intermetallic MoCo₃ (Pm-3m) by DFT (PBE) -> electronic density of states near the Fermi level (within about 0.2 eV) 0.943 states/eV per atom, average band velocity magnitude at E_F 2.263 10⁵ m/s, spin polarization ratio near the Fermi energy -1.31 %, largest on-site spin moment 0.144 μ_B, VRH shear modulus G 144.6 GPa, VRH-averaged elastic modulus E 365.8 GPa
Sr₂SnTiO₆ (strontium tin titanium oxide) (Pmm2) by DFT (PBEsol) (remark: doubtful: it includes the strain energy of another functional's geometry) -> heat of formation -2.8 eV per atom
CuAu-ordered AlGaAs₂, under biaxial strain of +1% in the (001) plane by DFT (PBEsol) -> minimum optical phonon frequency ω_min at the Γ point (imaginary modes negative) 82.52 cm^-1
Ga5AlN4As2 (P3m1), +2.25% shear strain between [0001] and [1-100] by HSE03 -> calculated band gap 0.0 eV
TlGa3AlSb5 (R3m) by DFT (r2SCAN) -> ρ_calc 5.691 g/cc, mean nearest-neighbor separation 2.681 Å, lattice constant a 4.419 Å, c lattice constant 54.31 Å, average of the 4 shortest interatomic distances from the Sb site 2.711 Å
InSnTe2 (P4/mmm) by PET-OMat-S (machine-learned potential) -> minimum optical phonon frequency ω_min at the Γ point (imaginary modes negative) 33.00 cm^-1
TaCd3 (Pm-3m) by DFT (PBEsol) -> volume per atom 19 Å3/atom
Hg2SSe (R-3m) by MS2 -> electronic density of states near the Fermi level (within about 0.2 eV) 0.440 states/eV per atom, average band velocity magnitude at E_F 4.836 10⁵ m/s
Bi₂Au₃PS₆ (P-3m1) by MACE-MPA-0 (machine-learned potential) -> volume per atom 21 Å3/atom
LaScAl₂O₆ (lanthanum scandium aluminum oxide) (I-42m), at 1.5 GPa by DFT (r2SCAN) -> volume per atom 10 Å3/atom
RuCePO (P4/nmm) by DFT (PBE) (remark: doubtful: the average over energy may be far from the value at the Fermi level itself, and can even change the other way) -> electronic density of states near the Fermi level (within about 0.2 eV) 0.269 states/eV per atom, spin polarization ratio near the Fermi energy -4.32 %
zinc-blende magnesium telluride by PBE+D3(BJ) -> volume per atom 33 Å3/atom; vs lab value: MgTe (P63mc): volume = 32.42 Å³/atom (diffraction)
manganese sulfide (Cmc2₁) by DFT (r2SCAN) -> VRH shear modulus G 17.42 GPa, VRH-averaged elastic modulus E 47.65 GPa, largest on-site spin moment 4.137 μ_B, Poisson's ratio ν_H in the Hill approximation 0.368, v_L (polycrystal) 4.968 km/s, S-wave velocity of the polycrystalline material 2.271 km/s; vs lab value: MnS (α, Fm-3m): ordered moment = 5 μB (for Mn, 4.2 K)
Sn₂Hf₂S₇Se (Cm), +3% strain along [001], no Poisson relaxation by hybrid DFT (HSE06) -> calculated minimum direct energy gap 0.756 eV
lanthanum aluminate (P3m1) by hybrid DFT (HSE06) -> calculated minimum direct energy gap 4.174 eV; vs lab value: LaAlO3 (perovskite, R-3c): band gap = 5.6 eV
Nb2Se3 (P21/m), -1.5% biaxial strain in the (001) plane, other dimensions held by SevenNet-0 (machine-learned potential) -> E(ε) − E(0) 4.747 meV/atom, average in-plane normal stress (+ tensile, − compressive) -2.582 GPa
MoW₂S₃Se₃ (Cm), under biaxial strain of -1.6% in the (001) plane by optB88-vdW -> E(ε) − E(0) 4.305 meV/atom, average in-plane normal stress (+ tensile, − compressive) -2.249 GPa
Cd₄TeSeS₂ (Cm) by DFT (r2SCAN) -> direction-averaged hole mass m_h (harmonic mean) 0.322 mₑ
intermetallic Na₃Pb₂ (C2/m), shear strain of +3% between the [001] and [010] directions by DFT (LDA) (remark: doubtful) -> electronic density of states near the Fermi level (within about 0.2 eV) 0.303 states/eV per atom
CdW₆SiSe₆ (P-6) by PET-OMat-S (machine-learned potential) (remark: without LO-TO splitting) -> maximum zone-center phonon frequency (no LO-TO splitting) 236 cm^-1
HfZrCN (R3m) by rev-vdW-DF2 -> electronic density of states near the Fermi level (within about 0.2 eV) 0.237 states/eV per atom, average band velocity magnitude at E_F 8.644 10⁵ m/s
Ga4AlP2Sb3 (R3m) by PET-OMat-S (machine-learned potential) -> heat of formation -0.2 eV per atom
InGaN₂ (indium gallium nitride) (P3m1), at 9 GPa by GFN1-xTB (tight binding) -> volume per atom 14 Å3/atom
layered lithium cobalt oxide by hybrid DFT (HSE06) -> calculated minimum direct energy gap 4.113 eV
AuCuSb (Pmm2), -0.5% biaxial strain in the (001) plane by PET-OMAD-S (machine-learned potential) -> E(ε) − E(0) 0.142 meV/atom, average in-plane normal stress (+ tensile, − compressive) -0.268 GPa
Zr₃GeO₈ (C2/m), lattice parameters set to Sn₃GeO₈ values by vdW-DF2 -> calculated band gap 1.6 eV
wurtzite aluminum nitride, under uniaxial strain of +3.6% in the [11-20] direction by MEAM (force field) -> E(ε) − E(0) 4.321 meV/atom, uniaxial stress (+ tensile, − compressive) 3.249 GPa
indium bismuthide (R-3m) by DFT (LDA) (remark: doubtful: it includes the strain energy of another functional's geometry) -> structural energy difference relative to the F-43m form 18.31 meV/atom
Sc3GaO6 (R3) by DFT (r2SCAN) -> calculated band gap 5.0 eV
GdO₂ (gadolinium oxide) (Fm-3m), at 4 GPa by DFT (PBEsol) -> magnetic moment per atom 2.0 Bohr magnetons per atom
TiHfSrBaO₆ (Pmmm), (001) in-plane biaxial strain of +1%, no out-of-plane cell relaxation by rev-vdW-DF2 -> calculated band gap 2.2 eV
tetragonal AuCsI₃ (I4/mmm), under biaxial strain of -2.4% in the (100) plane by MACE-MPA-0+D3(BJ) (machine-learned potential) -> volume per atom 40 Å3/atom; vs lab value: unstrained AuCsI3 (I4/mmm): volume = 41.49 Å³/atom (297 K, diffraction)